First-principles data

1. aluminium nitride (AlN), (101̄0)-oriented surface, 21.4 Å slab: SevenNet-0 (machine-learned potential) surface energy 2.08 J/m2
2. rhombohedral ordered In₀.₅Ga₀.₅Te [R3̄m]: DFT (LDA) volume 26.1 Å³/atom
3. (110)-oriented fluorite-type barium dichloride surface, 15.5 Å slab: HSEsol electron affinity 1.20 eV
4. rhombohedral Al9 Ba5 [R3̄m]: PET-MAD-S 1.6 (machine-learned potential) shear modulus (Hill average) 27.74 GPa, Young's modulus (Hill average) 67.02 GPa, elastic constant C11 74.43 GPa, elastic constant C12 17.91 GPa, elastic constant C13 22.23 GPa, elastic constant C33 70.65 GPa
5. ZrWC2 [R-3m], Nb substituting for Zr, 1 in 7: DFT-PBEsol density of states within about 0.4 eV of the Fermi level 0.318 states/eV per atom
6. Li4AgCl5 [I4/mmm]: LAK calculated smallest direct gap 4.669 eV
7. (110)-oriented orthorhombic La1 Th3 Zn2 surface [Fmm2], 4.8 Å slab: r²SCAN+SOC (remark: doubtful) density of states within about 0.2 eV of the Fermi level 1.331 states/eV per atom
8. ε-Ag3Sn [Pmmn], (100) surface, 9.8 Å film: DFT-PBE surface energy 0.56 J/m2
9. α-GeSe [Pnma], sheet, 1 layer: DFT (LDA) calculated band gap 1.05 eV [observed: GeSe (Pnma): band gap 1.26 eV (nanostructure, 4 layers, diffuse reflectance)]
10. (010)-oriented orthorhombic Ge1 Pb3 Sn2 surface [Imm2], 13.9 Å slab: DFT-PBEsol (remark: doubtful) density of states within about 0.2 eV of the Fermi level 0.280 states/eV per atom
11. monoclinic ordered W₀.₅Mo₀.₅Te₂ [C2/m]: HSE06@PBE calculated band gap 1.13 eV
12. NbC [I4/mmm], B substituting for C, under +1.6% of biaxial strain in the (001) plane, 1 in 16: DFT-PBE density of states within about 0.4 eV of the Fermi level 0.387 states/eV per atom
13. orthorhombic ordered W₀.₅Mo₀.₅ [Cmmm]: DFT-PBEsol density of states within about 0.2 eV of the Fermi level 0.539 states/eV per atom
14. trigonal ordered ZnS₀.₅Se₀.₅ [P3m1], As(Se) center, 16.7% As doping, +3% biaxial strain in the (0001) plane: DFT-PBEsol (remark: doubtful) net spin moment of the cell 0.448 μB, largest spin moment on one atom 0.091 μB
15. (112̄0)-oriented hexagonal Hf1 Mo1 N2 surface [P6̄m2], 10.8 Å slab: DFT-PBEsol density of states within about 0.2 eV of the Fermi level 0.596 states/eV per atom
16. rhombohedral ordered In₀.₅Ga₀.₅Se [R3m]: PBE0@PBE (remark: doubtful: the step to a band edge, which was taken from another method's bands, may not hold here) calculated band gap 1.23 eV
17. cubic Hf1 Ni4 Y1 [F4̄3m]: vdW-DF-C09 density of states within about 0.4 eV of the Fermi level 0.706 states/eV per atom, shear modulus (Hill average) 75.58 GPa, Young's modulus (Hill average) 198.1 GPa, highest zone-centre vibration of the computed cell 323.7 cm⁻¹, energy of mixing from HfNi2 and YNi2 in the Fd-3m structure 45.92 meV/atom, Poisson's ratio (Hill average) 0.311
18. TiNbO4 [Cmmm], (010) surface, 13.6 Å film: DFT-PBE mean distance to the nearest neighbour 1.962 Å, distance between the film's outermost nuclei 12.96 Å, shortest distance between two atoms 1.829 Å
19. CaAgGaSb2 [P3m1], (11-20) surface, 6.8 Å film: DFT-PBEsol mean distance to the nearest neighbour 2.750 Å, distance between the film's outermost nuclei 5.295 Å, shortest distance between two atoms 2.603 Å
20. Sc5Al3N8 [P-6m2], C substituting for N (site 1 of 5), 4.17% C: DFT-r2SCAN lattice constant a 3.600 Å, lattice constant c 17.46 Å, mean distance from the doped site to its 5 nearest neighbours 2.143 Å, change in volume per atom 0.463 %
21. rhombohedral ordered In₀.₅GaAl₀.₅O₃ [R3], Cd(In) center, on 1 of 4 sublattice sites: DFT-PBEsol net spin moment of the cell 1 μB, largest spin moment on one atom 0.099 μB
22. cadmium monosulfide (CdS), (112̄0)-oriented film, thickness ~8 Å, Se replacing the outermost S atoms: DFT-PBE ionization potential 5.98 eV
23. monoclinic Cd1 S1 Se2 Zn2 [Cm]: Stillinger-Weber (force field) shear modulus (Hill average) 33.41 GPa, Young's modulus (Hill average) 86.48 GPa, Poisson's ratio (Hill average) 0.294, longitudinal speed of sound in a polycrystal 4.726 km/s, transverse speed of sound in a polycrystal 2.551 km/s, elastic Debye temperature 296.6 K
24. hexagonal Br3 Rb1 Zn1 [P6₃/mmc]: PET-MAD-S 1.6 (machine-learned potential) volume 30.5 Å³/atom